Computed values

Co4B3 (C2/c) (+3% biaxial strain in the (100) plane) was studied in DFT (PBE), where its maximum first-shell bond length around boron equals 2.577 Å and its lattice strain perpendicular to the (100) planes equals -2.099 %.
Ni₂CoRu (Cc) was studied in SevenNet-l3i5 (machine-learned potential), where its formation energy from the elements equals 0.09 eV/atom.
PdCo (R3̄m) was studied in optB88-vdW, where its magnetic moment per atom equals 1.06 μB/atom. Measurements on PdCo (phase not stated) find a saturation moment per atom of 1.16 μB.
Within DFT (PBEsol), Mn₂BaSb₂ (I4/mmm) (-1.2% axial strain in the [110] direction) (remark: not the ground state) is found to have a near-Fermi-level density of states (DOS, window half-width ≈ 0.2 eV) of 0.883 states/eV per atom, a spin polarisation near the Fermi level of -38.82 %, a maximum site-projected spin moment of 3.372 μ_B, a strain energy per atom of 0.499 meV per atom and a stress along the uniaxial loading direction (positive for tension) of -0.586 GPa. Measurements on Mn2BaSb2 (I4/mmm) find an ordered moment of 3.83 μB (for Mn, at 6 K, by neutron diffraction, on a single crystal).
WVSiN (Pmm2) was studied in DFT (PBE) (remark: doubtful), where its near-Fermi-level density of states (DOS, window half-width ≈ 0.2 eV) equals 0.576 states/eV per atom and its average electron speed at the Fermi level equals 2.677 10⁵ m/s.
Be₃Cd₃SSe₅ (P3m1) (under biaxial strain of -3% in the (0001) plane) was studied in HSE06@PBE, where its calculated VBM–CBM gap equals 1.40 eV.
Within DFT-LDA, ZnCl₂ (P3̄m1) (remark: without LO-TO splitting) is found to have a highest optical phonon frequency at Γ of 264 cm⁻¹.
AlAs (under biaxial strain of -1% in the (001) plane) was studied in DFT (PBE), where its density equals 3.632 g/cc, its average distance from each atom to its closest neighbor equals 2.473 Å, its distance from aluminum to the closest atom in its first coordination shell equals 2.473 Å, its maximum first-shell bond length around aluminum equals 2.473 Å and its lattice strain perpendicular to the (001) planes equals 0.935 %. Experiment gives unstrained AlAs (zincblende, F-43m) a density of 3.76 g/cm³.
Within DFT (PBE), Mn₂SSe (P6̄m2) (under 10 GPa) is found to have an average electron speed at the Fermi level of 2.452 10⁵ m/s and a maximum site-projected spin moment of 2.489 μ_B.
Ni₄Pt₂RuCo (Pmmm) was studied in SevenNet-l3i5 (machine-learned potential), where its formation energy from the elements equals -0.02 eV/atom.
Al₂RhLi (Fm3̄m) (under biaxial strain of -1% in the (001) plane) was studied in DFT (PBEsol), where its average volume per atom equals 13.3 Å^3/atom. In the lab, unstrained Al2RhLi (Fm-3m) shows a volume of 13.35 Å³/atom (diffraction).
Within DFT-LDA, orthorhombic NiBiO₃ (Pnma) (under biaxial strain of +2% in the (001) plane) is found to have a cell length a of 5.537 Å, a unit cell dimension b of 7.599 Å, a lattice parameter c of 5.158 Å, a density of 9.661 g/cc, an average distance from each atom to its closest neighbor of 2.012 Å and a distance from bismuth to the closest atom in its first coordination shell of 2.294 Å.
Within SevenNet-0 (machine-learned potential), CoPtFe₂ (I4/mmm) (remark: without LO-TO splitting) is found to have a highest optical phonon frequency at Γ of 211 cm⁻¹.
Within DFT (PBE), PtNiGeSi (Pmn2₁) is found to have a near-Fermi-level density of states (DOS, window half-width ≈ 0.2 eV) of 0.300 states/eV per atom.
Within PBE0, TiHfO₄ (I4₁/amd) (keeping the HfSiO₄ lattice) is found to have a calculated VBM–CBM gap of 6.50 eV. Experimentally, TiHfO4 (orthorhombic, Pbcn) has an optical gap of 3.42 eV (film, annealed, indirect allowed transition, XPS Hf:Ti 0.38:0.62, optical absorption).
Within PBE+D3, InAlAsBi (Pmm2) is found to have a formation energy from the elements of -0.10 eV/atom.
Within DFT (PBEsol), Ge₈Se₃Te₅ (Cm) (+3% biaxial strain parallel to (001), zero out-of-plane strain) (remark: doubtful: the gap is so narrow that the bands may be inverted) is found to have a m_h* (harmonic average over directions) of 0.164 m_e.
Within DFT (PBE), SnSiO4 (P-6m2) (on the lattice of TiSiO4) is found to have an average distance from each atom to its closest neighbor of 1.649 Å and an average of the 4 shortest interatomic distances from the Sn site of 1.863 Å.
Within DFT (PBE), Ni is found to have a near-Fermi-level density of states (DOS, window half-width ≈ 0.2 eV) of 1.673 states/eV per atom, an average electron speed at the Fermi level of 2.845 10⁵ m/s, a spin polarisation near the Fermi level of -79.26 %, a G_VRH of 96.93 GPa, an isotropic Young's modulus in the Voigt–Reuss–Hill (VRH) scheme of 250.1 GPa and a stiffness matrix element C11 of 280.3 GPa. In experiments on it, the shear modulus is 76 GPa (fcc), the Young's modulus is 199.5 GPa (fcc) and the C11 is 246.5 GPa (cubic, single crystal, 298 K).
Ni₃Co₂Si₁₀ (R3̄m) was studied in MACE-MPA-0 (machine-learned potential), where its average volume per atom equals 13.2 Å^3/atom.
Within DFT-LDA, Al₃CuNiRu (Cmcm) (remark: doubtful: it includes the strain energy of another functional's geometry) is found to have a formation energy from the elements of -0.34 eV/atom.
Within DFT-LDA, AuScSi (P6̄m2) (remark: doubtful) is found to have a near-Fermi-level density of states (DOS, window half-width ≈ 0.4 eV) of 0.219 states/eV per atom.
Within DFT (PBE), TiN is found to have a formation energy from the elements of -1.74 eV/atom. When TiN (Fm-3m) is measured, the formation enthalpy is -336.6 kJ/mol (NaCl type).
Within r2SCAN meta-GGA, CuCd (Pm-3m) is found to have an average volume per atom of 15.7 Å^3/atom.
MgGeO3 (Cm) was studied in MACE-MPA-0 (machine-learned potential), where its lowest optical phonon frequency at Γ (imaginary shown as negative) equals 102.4 cm⁻¹.
SnSi₄Ge₅ (I4̄m2) was studied in r2SCAN+SOC, where its m_h* (harmonic average over directions) equals 0.115 m_e.
InAg (P3m1) (-0.8% axial strain in the [0001] direction) was studied in DFT (PBEsol), where its average electron speed at the Fermi level equals 9.443 10⁵ m/s, its strain energy per atom equals 0.411 meV per atom and its stress along the uniaxial loading direction (positive for tension) equals -0.789 GPa.
Within MACE-MPA-0 (machine-learned potential), VNbN2 (P-6m2) is found to have an average volume per atom of 9.9 Å^3/atom.
Cs₂O (R3̄m) was studied in DFT-LDA, where its calculated smallest direct gap equals 0.898 eV. As measured, Cs2O (R-3m) has a smallest direct gap of 2.2 eV (powder, 4.2 K, optical absorption).
A two-dimensional (2D) nanosheet of CuCl₂ (uniaxial strain of -3% in the sheet plane, transverse to the shortest primitive vector) was studied in r2SCAN meta-GGA (remark: doubtful), where its E_vac − E_CBM equals 6.30 eV.
Ni₆CoMn (C2/m) (under biaxial strain of -0.5% in the (001) plane) was studied in MACE-MPA-0 (machine-learned potential), where its average volume per atom equals 11.1 Å^3/atom.
AlRuNb₄C₂ (P3̄m1) was studied in DFT (PBEsol), where its near-Fermi-level density of states (DOS, window half-width ≈ 0.4 eV) equals 0.502 states/eV per atom.